DFT results

Q: What does PBEsol give for F substituting for O in rutile-type ZrO2 in P42/mnm (under +1% of biaxial strain in the (001) plane, 25% F)?
A: The net spin moment of the cell is 0.950 μB and the largest spin moment on one atom is 0.460 μB.

Task: estimate the PET-OMAD-S (machine-learned potential) result for the (11-20) facet of CdZnS2 (cadmium zinc sulfide) in P3m1, trigonal (7.9 Å thick film).
Answer: surface energy 0.35 J/m2

When LiTaO3 (R3c) is measured, the formation enthalpy is -1416 kJ/mol (rhombohedral, powder, 298 K, oxide melt solution calorimetry with thermochemical cycle).
Task: estimate the SevenNet-0+D3(BJ) (machine-learned potential) result for LiNbO3-type lithium tantalate.
Answer: formation energy -2.80 eV/atom

Q: What does MACE-MPA-0 (machine-learned potential) give for BaPbSr2Sn4O12 in I4/mmm?
A: The formation energy is -2.13 eV/atom.

Task: estimate the PBEsol result for the iridium (110) surface (12.2 Å thick film).
Answer: density of states within about 0.2 eV of the Fermi level 1.254 states/eV per atom

Q: What does MACE-MPA-0+D3(BJ) (machine-learned potential) give for HfZrTiSiO8 in I-4m2, tetragonal?
A: The formation energy is -3.37 eV/atom.

Task: estimate the r²SCAN result for the point defect Hg_{In} in In2MnFeO6 (indium manganese iron oxide) in P-6m2, hexagonal (1 out of 6) (remark: not the ground state; doubtful: it includes the strain energy of another functional's geometry).
Answer: substitution energy 4.01 eV

Task: estimate the PBE result for BaSrOI2 in Ima2, orthorhombic.
Answer: energy of mixing from Sr2OI2 and Ba2OI2 in the Ibam structure 7.544 meV/atom

Q: What does PBEsol give for Ti2TaNbO8 (titanium tantalum niobium oxide) in Immm, orthorhombic?
A: The volume is 11.1 Å³/atom.

Task: estimate the LAK result for a neutral Pb vacancy (site 1 of 2) in Pb3ZrTi2O9 in Pmm2 (30-atom cell, from the pure elements) (remark: doubtful: it includes the strain energy of another functional's geometry).
Answer: formation energy 5.01 eV

Q: What does PBEsol give for the GeSiO4 (010) surface in Cmmm, orthorhombic (12.3 Å thick film)?
A: The surface energy is 1.10 J/m2.

Task: estimate the PBEsol result for In substituting for Sn in Rh2Sn in Pnma (25% In).
Answer: lattice constant a 5.511 Å, lattice constant b 4.164 Å, lattice constant c 8.078 Å, mean distance from the doped site to its 10 nearest neighbours 2.747 Å and change in volume per atom -0.278 %

Task: estimate the HSE06 result for a sheet of MoSeTe in Cm (1 layer).
Answer: ionization energy 5.35 eV

Q: What does SevenNet-l3i5 (machine-learned potential) give for the (110) surface of L10 NiPt in P4/mmm (5.8 Å film)?
A: The surface energy is 1.95 J/m2.

Task: estimate the PBEsol result for SrCaPbTiO6 in I-4, tetragonal.
Answer: mean electron effective mass 0.42 m_e

Q: What does r2SCAN+SOC give for the intermetallic Ti2AgCu (110) surface in P4mm, tetragonal (6.7 Å thick film) (remark: doubtful: it includes the strain energy of another functional's geometry)?
A: The surface energy is 1.91 J/m2.

Task: estimate the optB88-vdW result for the intermetallic WMo2 (001) surface in Fmmm, orthorhombic (6.7 Å thick film) (remark: doubtful: it includes the strain energy of another functional's geometry).
Answer: surface energy 3.03 J/m2

Q: What does PBE give for the (11-20) facet of Mg2CdZnO4 (magnesium cadmium zinc oxide) in P3m1, trigonal (5.0 Å thick film)?
A: The surface energy is 0.98 J/m2.

Task: estimate the PBEsol result for the CsCNO (010) surface in Pnma, orthorhombic (9.6 Å thick film).
Answer: surface energy 0.06 J/m2

Q: What does SevenNet-0 (machine-learned potential) give for Zn2STe in P3m1?
A: The volume is 24.8 Å³/atom.

Task: estimate the PBE result for Zr2Ti2VN5 (zirconium titanium vanadium nitride) in Immm, orthorhombic (remark: not the ground state).
Answer: volume 10.6 Å³/atom

Q: What does SevenNet-l3i5 (machine-learned potential) give for the point defect In_{Ga} (next to 2 As and 2 Sb) in Ga3AsSb2 in Cm, monoclinic (1 out of 15)?
A: The substitution energy is 0.01 eV.

Task: estimate the LDA result for TiCrP (titanium chromium phosphide) in P-62m, hexagonal.
Answer: density of states within about 0.4 eV of the Fermi level 0.563 states/eV per atom

Task: estimate the SCAN result for the point defect Mg_{Li} in InLiO (indium lithium oxide) in P4/mmm, tetragonal ((001) biaxial strain ε_∥ = -1.5% (ordered-cell indexing), 25% Mg).
Answer: density of states within about 0.4 eV of the Fermi level 0.137 states/eV per atom